DFT results

DFT (PBEsol) predicts that the (10-10) surface of Sc2Ir3Ga (space group P-3m1) (3.8 Å film) has a surface formation energy of 2.20 J m⁻². SG4 gives Mg3CdZn2Te6 (space group Cm) (remark: doubtful: it includes the strain energy of another functional's geometry) an E_form of -0.53 eV atom⁻¹. GW (G₀W₀@r²SCAN) predicts that the (100) surface plane of MgCaGe (space group Pnma, No. 62) (14.8 Å film) (remark: doubtful: the k-points may have missed a band edge, or a crossing of bands) has a computed band gap of 0.60 eV. DFT (r2SCAN) predicts that Pd9Fe2Mg (space group P4/mmm, No. 123) has a density of electronic states g(E) within roughly 0.4 eV on either side of the Fermi level of 0.689 states/eV per atom, a near-EF spin polarization of -27.36 % and a highest spin moment of any atom of 3.447 Bohr magnetons. DFT (PBEsol) predicts that CoCrMn7 (space group Fmm2, No. 42) has a mean interatomic distance between chromium and its 12 nearest neighbouring atoms of 2.472 Å. DFT (PBEsol) predicts that the (0001) surface of Au3Sb2 (space group P-3m1) (8.2 Å film) has an average nearest-neighbor distance of 2.745 Å, a film thickness measured between the outermost atomic centers of 6.647 Å and a minimum interatomic distance of 2.721 Å. DFT (r2SCAN) gives neutral titanium on the niobium site (8-fold site) in PdNb3Ti4 (space group Pmmm, No. 47) (32-atom cell) a density of electronic states g(E) within roughly 0.4 eV on either side of the Fermi level of 1.335 states/eV per atom. When undoped BiSrO2Cl (Cmcm) is measured, the band gap is 3.5 eV (powder). hybrid DFT (HSE06) gives a neutral chlorine-site vacancy in BiSrO2Cl (space group P2_1/m, No. 11) (30-atom cell) a computed widest band gap in the vicinity of the Fermi level of 3.237 eV, a computed HOMO-LUMO energy gap ΔEHL of 0.620 eV, a net magnetic moment of the simulation cell (spin only) of 1 Bohr magnetons and a highest spin moment of any atom of 0.029 Bohr magnetons. hybrid DFT (HSE06) predicts that neutral zinc on the cadmium site (site 1 of 3) in ZnCd3Se3Te (space group Pm, No. 6) (32-atom cell) has a computed widest band gap in the vicinity of the Fermi level of 1.504 eV and a computed HOMO-LUMO energy gap ΔEHL of 1.504 eV. rev-vdW-DF2 gives a rhenium dopant on a vanadium site in L12 Co3V (1 in 8) a density of electronic states g(E) within roughly 0.4 eV on either side of the Fermi level of 0.973 states/eV per atom. PET-OMat-S (machine-learned potential) gives the (010) surface of Ga3Al2P4Sb (space group Imm2) (5.9 Å film) a surface formation energy of 0.72 J m⁻². HSEsol+SOC predicts that Nb2B3 (space group Cmcm, No. 63) has a density of electronic states g(E) within roughly 0.4 eV on either side of the Fermi level of 0.240 states/eV per atom.